Zn<sub>2</sub>Th<sub>3</sub>La [No. 42] / PET-MAD-S 1.6 (machine-learned potential) / V/N 27.2 Å3/atom
ordered AlSb<sub>0.5</sub>As<sub>0.5</sub> [No. 160] / PBE / V/N 26.7 Å3/atom
ordered Zr<sub>0.5</sub>Ti<sub>0.5</sub>O<sub>2</sub> [No. 13] / r2SCAN / V/N 12.9 Å3/atom
Ti2MoWSi8 [C222] / PBE / V/N 13.9 Å3/atom
Lu2HgCd [I4/mmm] / PBE / V/N 24.6 Å3/atom
fcc Al / LDA / V/N 15.9 Å3/atom [lab value: volume = 16.41 Å³/atom (diffraction)]
Ga<sub>2</sub>S<sub>3</sub> [No. 167] / LDA / V/N 17.6 Å3/atom [lab value: Ga2S3 (Cc): volume = 21.34 Å³/atom (294 K, diffraction)]
Pt<sub>2</sub>RuPd<sub>3</sub>Si<sub>3</sub> [No. 38] / PBEsol / V/N 14.1 Å3/atom
NiFeMn [No. 107] / MEAM (force field) (remark: not the ground state) / V/N 11.8 Å3/atom
PtPdAl2 [P4/mmm] / PBEsol / V/N 14.2 Å3/atom
Co<sub>2</sub>InLi<sub>3</sub>O<sub>6</sub> [No. 12] / revPBE / V/N 9.6 Å3/atom
Pb<sub>3</sub>SnSe<sub>4</sub> [No. 221] / PET-OMAD-S (machine-learned potential) / V/N 27.9 Å3/atom